- monoclinic Sn₂CuAg₂Ni₃ (Pm): PBEsol average volume per atom 15 Å3/atom
- monoclinic In₂LiSe₃I (Cm): r2SCAN average volume per atom 31 Å3/atom
- BaZnGeS4 (P21/m): PET-OMAD-S (machine-learned potential) average volume per atom 24 Å3/atom
- hexagonal Al₂Cu₃Ti (P6₃/mmc): SevenNet-0 (machine-learned potential) average volume per atom 14 Å3/atom
- trigonal Al₃Ga₂InAs₆ (P3m1), -0.8% uniaxial deformation along [112̄0]: HSE06 (remark: doubtful: the cell may not be fully relaxed) average volume per atom 24 Å3/atom
- monoclinic ordered Hf₂.₅Ti₁.₅W₃ (Pm): PBEsol average volume per atom 17 Å3/atom
- hexagonal PtSrO₃ (P6₃/mmc): HSE06 average volume per atom 14 Å3/atom
- trigonal Lu₂YLa₃O₉ (P3m1), +1% uniaxial deformation along [0001]: HSE06 average volume per atom 15 Å3/atom
- hexagonal NiLaSb (P6₃/mmc): HSE06 average volume per atom 24 Å3/atom
- cubic CaSiSe₃ (Pm3̄m): r2SCAN+D3(BJ)-ATM average volume per atom 23 Å3/atom
- monoclinic CdZnCu₄Ge₂S₂Se₆ (Cm): PBEsol average volume per atom 21 Å3/atom
- FrAgCu2S2 (C2/c), C2/c order: r2SCAN average volume per atom 30 Å3/atom
- L12 LaSn3 (Pm-3m): AM05 average volume per atom 27 Å3/atom [experiment: volume 27.17 Å³/atom (diffraction)]
- trigonal Pt₂ReSSe₅ (P3m1): rVV10 average volume per atom 21 Å3/atom
- NbS (P-6m2), +1.5% biaxial strain in the (0001) plane: PET-OMat-S (machine-learned potential) average volume per atom 16 Å3/atom [experiment: unstrained NbS (P-6m2): volume 15.55 Å³/atom (diffraction)]
- Hf3FeIr2 (P4/mmm): r2SCAN average volume per atom 17 Å3/atom
- tetragonal Ga₂CuPS₂ (I4̄m2), +3% uniaxial deformation along [001]: revTPSS average volume per atom 19 Å3/atom
- rock-salt SnS (Fm3̄m): MACE-MPA-0 (machine-learned potential) average volume per atom 25 Å3/atom [experiment: volume 24.39 Å³/atom (diffraction)]
- tetragonal AgTiSi₂ (P4/nmm): PBEsol average volume per atom 15 Å3/atom
- HgSnZn2Te4 (C2/m): r2SCAN average volume per atom 27 Å3/atom
- hexagonal ZnAg₄Sr (P6̄m2): rMS-RPBEl average volume per atom 21 Å3/atom
- B2 RuTi (Pm3̄m): HSE06 average volume per atom 14 Å3/atom [experiment: volume 14.47 Å³/atom (diffraction)]
- cubic Y₂O₃: MACE-MPA-0 (machine-learned potential) average volume per atom 15 Å3/atom [experiment: volume 14.87 Å³/atom (diffraction)]
- 1T-HfS₂ (P3̄m1), -1% uniaxial deformation along [0001]: HSE06+D3 average volume per atom 23 Å3/atom